Simulation summary

trigonal NiI₃O₉ (P3, no. 143); PBE+U; lattice parameter a: 9.228 Å; c-axis length: 5.320 Å
SnO, sheet, +1% uniaxial strain in its plane, at right angles to a shortest lattice vector; HSE06@PBE; electron affinity: 2.72 eV
hexagonal titania (P6₂22, no. 180); DFT (PBE); volume: 20.2 A^3/atom; vs observed: TiO2 (P42/mnm): volume = 10.40 Å³/atom (diffraction)
beta-Si3N4 (P63/m); CHGNet 0.3.0 (machine-learned potential) (remark: without LO-TO splitting); maximum zone-center phonon frequency (no LO-TO splitting): 939 cm^-1; vs observed: highest zone-centre phonon = 1045 cm⁻¹ (beta, ceramic, 300 K, micro-Raman)
monoclinic InAlGa₂As₂P₂ (Pm, no. 6); HSE06 hybrid DFT; computed smallest valence-to-conduction band gap at the same k-point: 1.755 eV
PtPd5Ge2Si (Pm); DFT (PBE); shortest Si–neighbor distance in the first coordination shell: 2.484 Å; longest center-to-vertex distance in the Si coordination polyhedron: 2.625 Å
HfTa2NbO8 (Imm2), -1% uniaxial strain along [010]; r2SCAN meta-GGA; volume: 11.9 A^3/atom
Mo3CrS4Se4 (P3m1); DFT-LDA; computed band gap E_g: 0.00 eV
monoclinic SnGeSi₂O₈ (Pm, no. 6), +2% (010) biaxial strain, out-of-plane dimension fixed; HSE06@PBE; computed smallest valence-to-conduction band gap at the same k-point: 3.416 eV
monoclinic GeSiN₂O (Cm, no. 8), +2% biaxial strain parallel to (001); HSE06@PBE; computed band gap E_g: 4.89 eV
monoclinic HfGeSiO₆ (P2, no. 3); DFT (PBEsol); conduction-band effective mass: 0.88 m_e
hexagonal cadmium telluride (P6₃mc, no. 186), +1% axial strain along [1-100] at fixed cross-section; PBE0@PBE; computed smallest valence-to-conduction band gap at the same k-point: 2.197 eV; vs observed: CdTe (P63mc): band gap = 1.47 eV (film, UV-Vis absorption)
NaBa3N (P63/mmc); LDA (VWN) (remark: doubtful); DOS within ~0.2 eV of E_F: 0.782 states/eV per atom
Ga8SnGeO16 (P-1); SCAN; computed band gap E_g: 2.73 eV
GeSi3 (P3m1), +2.4% biaxial strain in the (0001) plane; PBE0@PBE; computed smallest valence-to-conduction band gap at the same k-point: 1.347 eV
LaNi2Ge2 (I4/mmm); DFT (PBEsol); DOS within ~0.2 eV of E_F: 0.795 states/eV per atom
monoclinic Pb₂ZrSnO₆ (Cm, no. 8); DFT (PBE); ε(0): 60.5
monoclinic WMo₃O₁₂ (Pm, no. 6); r2SCAN+rVV10 (remark: doubtful: it includes the strain energy of another functional's geometry); enthalpy of formation: -2.15 eV atom⁻¹
PdNi3Ge2Si2 (Pm); DFT (PBE); lattice parameter a: 5.574 Å; b: 3.323 Å; c-axis length: 5.921 Å; calculated density: 7.328 g/cm³; average distance from each atom to its closest neighbor: 2.369 Å; ∠(a, c) of the conventional cell: 90.08 deg
GeSnO4 (Cmmm); r2SCAN meta-GGA; enthalpy of formation: -1.86 eV atom⁻¹
Na2Sb2O3Se (Imm2); MACE-MPA-0 (machine-learned potential); volume: 20.2 A^3/atom
tetragonal TiHfCN (P4/mmm, no. 123), uniaxially strained by -1.6% along [001]; r2SCAN meta-GGA; volume: 11.0 A^3/atom
AuYO2 (P4mm); rev-vdW-DF2; ⟨v_F⟩: 2.322 10⁵ m/s
cubic Na₄H₃F (Pm-3m, no. 221); DFT (PBEsol); conduction-band effective mass: 0.46 m_e
AgPtMnF6 (Cc); PBE+U; enthalpy of formation: -1.89 eV atom⁻¹
rock-salt SrSe (Fm-3m), +2% biaxial strain in the (001) plane; GLLB-SC; m_h* (harmonic average over directions): 0.538 m_e
orthorhombic TaWMo₂Ge₄Si₄ (Imm2, no. 44); rSCAN; DOS within ~0.4 eV of E_F: 0.274 states/eV per atom
MoS2, sheet, +0.5% biaxial strain in its plane; rev-vdW-DF2; ionisation energy: 5.92 eV
orthorhombic In₂GaAlP₄ (Pmm2, no. 25); r2SCAN0; computed smallest valence-to-conduction band gap at the same k-point: 2.943 eV
monoclinic AlBN₂ (Cm, no. 8); CHGNet 0.3.0 (machine-learned potential); volume: 8.8 A^3/atom
cubic InGaN₂ (F-43m, no. 216); LAK (remark: doubtful: it includes the strain energy of another functional's geometry); total energy with respect to the R3m-ordered phase: -0.437 meV atom⁻¹
trigonal TiSiC₂ (P3m1, no. 156), ordered, space group P3m1, 12% unlike pairs; DFT (PBEsol); calculated density: 3.577 g/cm³; average distance from each atom to its closest neighbor: 1.938 Å; lattice parameter a: 3.190 Å; c-axis length: 21.06 Å